When SnTe2 (space group P-3m1, #164) is calculated with r2SCAN+SOC, the mean density of states in a window of roughly ±0.2 eV centred on EF is 0.499 states/eV per atom and the average electron speed at the Fermi level is 9.007 10⁵ m/s.
We ran optB86b-vdW on CdPb2Sn3Te6 (space group P4/mmm, #123) (remark: doubtful) and found that its Hill-averaged shear modulus GH is 24.66 GPa, its VRH Young's modulus is 62.45 GPa, its single-crystal elastic constant C11 is 75.40 GPa, its single-crystal elastic constant C12 is 46.29 GPa, its single-crystal elastic constant C13 is 10.22 GPa and its single-crystal elastic constant C33 is 116.6 GPa.
When Al2MnTe4 (space group I-42m, #121) is calculated with DFT-PBE, the a is 5.974 angstrom, the c is 12.54 angstrom, the crystallographic density Dx is 4.598 g/cc, the mean NN distance is 2.672 angstrom, the d_min(Mn–first shell) is 2.714 angstrom and the longest Mn bond length in the first coordination shell is 2.714 angstrom.
When BaSi (space group Cmcm) is calculated with PET-OMat-S (machine-learned potential), the E_form is -0.4 eV/atom. As measured, it has a formation enthalpy of -100.2 kJ/mol, or -0.5193 eV/atom (powder, Knudsen effusion vapour pressures).
When CdCuMg2O4 (space group Pm, #6) is calculated with PET-OMat-S (machine-learned potential), the mean atomic volume is 13 A^3/atom.
When Mg4N4Zr (space group P-43m, #215) (ε_biax = +1.5% in the (001) plane) is calculated with DFT-PBE, the crystallographic density Dx is 3.299 g/cc, the mean NN distance is 2.134 angstrom, the d_min(N–first shell) is 2.118 angstrom, the longest N bond length in the first coordination shell is 2.190 angstrom and the out-of-plane strain normal to (001) is -0.988 %.
When PdReSe2Te2 (space group Pm, #6) (in the unit cell of PtReSe2Te2) is calculated with r2SCAN+rVV10 (remark: doubtful: the average over energy may be far from the value at the Fermi level itself, and can even change the other way), the mean density of states in a window of roughly ±0.2 eV centred on EF is 0.472 states/eV per atom.
When BCrO4Sr (space group Ccc2, #37) is calculated with PBE+U, the mean atomic volume is 16 A^3/atom.